compound & symmetry & case & method & remark & result & observed \\
\hline
1:2 ordered perovskite Ba$_{3}$CaNb$_{2}$O$_{9}$ & - & - & DFT (r2SCAN) & - & magnetization M 0.00 μB per atom & - \\
Ag$_{2}$CdGeTe$_{2}$Se$_{2}$ & C2 & (100) surface & DFT (r2SCAN) & may be polar & surface energy σ 0.68 J m-2 & - \\
Ca2NiTeO6 & P21/c & - & DFT (r2SCAN) & - & bulk modulus B$_{0}$ 151 GPa & - \\
yttrium hafnium nitride (Y$_{4}$HfN$_{4}$) & R$\bar{3}$m & (10$\bar{1}$4) surface & DFT (r2SCAN) & - & surface energy σ 1.53 J m-2 & - \\
hafnium gallium carbide (Hf$_{2}$GaC) & P6$_{3}$/mmc & - & DFT (r2SCAN) & - & bulk modulus B$_{0}$ 150 GPa & - \\
niobium tungsten boride (NbWB) & Cmcm & (111) surface & the study of adsorption in HSE06+D4 (starting from r2SCAN's structures) & - & H adsorption energy (HSE06+D4) -1.28 eV & - \\
Ni3Pt7 & C2/m & - & DFT (r2SCAN) & - & enthalpy of formation -0.09 eV atom⁻¹ & Pt0.7Ni0.3 (alloy, Fm-3m): formation enthalpy -7.238 kJ/mol (298 K, solid solution, from solid Pt and Ni) \\
SnF4 & I4/mmm & - & DFT (r2SCAN) & - & calculated E$_{g}$ (direct) 4.42 eV & - \\
Sr$_{3}$Ga$_{3}$Ge$_{2}$NbO$_{14}$ & P321 & - & DFT (r2SCAN) & - & static dielectric constant ε$_{0}$ 14.9 & - \\
Ba$_{4}$P$_{2}$O & Cmce & (010) surface & r2SCAN+rVV10 & - & valence band maximum below the vacuum level 2.85 eV & - \\
intermetallic Fe$_{5}$Al$_{4}$ & I4/mmm & - & DFT (r2SCAN) & - & calculated density 5.53 g/cc; ΔE vs. competing phases 71 meV per atom; cohesive energy 4.36 eV atom⁻¹; DOS at E$_{F}$ 0.49 per eV per atom & - \\
vanadium telluride (VTe) & P4/nmm & - & r2SCAN+rVV10 & - & enthalpy of formation -0.33 eV atom⁻¹ & - \\
lanthanum aluminum oxide (La$_{3}$Al$_{5}$O$_{12}$) & Ia$\bar{3}$d & Al$_\text{i}$ center & r2SCAN, against HSE06's band edges & - & ionization energy of the deepest defect level, measured from the nearer band edge 1.27 eV & - \\
eta2-CuAl & C2/m & - & DFT-PBEsol & - & V/N 13.6 Å³ per atom & volume 14.03 Å³/atom (diffraction) \\
BaMg2Bi2 & P-3m1 & carriers: holes & hybrid DFT (HSE06) & - & smallest eigenvalue of the HSE06 hole effective mass tensor 0.19 mₑ; HSE06-calculated hole mass m$_{h}$ along the highest-mass direction 0.40 mₑ; assured valence-band density of states effective mass at the HSE06 level 0.22 mₑ; hole Fermi surface complexity factor (HSE06) 0.9; assured p-type complexity factor at the HSE06 level 0.9; smallest HSE06 direct gap between the top two valence bands near the band edge 0.07 eV & - \\
strontium zirconium oxide (SrZrO$_{3}$) & Cmcm & - & DD-RSH-CAM with spin-orbit coupling & - & calculated E$_{g}$^dir − E$_{g}$ (DD-RSH-CAM) 0.00 eV & - \\